Simulation summary

Y2PtZn (Amm2, orthorhombic) by DFT-HSE06 → volume per atom 22.9 Å3/atom
KSe (P63/mmc) by r²SCAN+D3(BJ) → volume per atom 32.9 Å3/atom
η-AuSn4 (Ccce, orthorhombic) by mBEEF → volume per atom 25.0 Å3/atom; vs experimental value: AuSn4 (Aea2): volume = 24.84 Å³/atom (diffraction)
NiSn4 (Fmmm, orthorhombic) by DFT-PBEsol → volume per atom 23.2 Å3/atom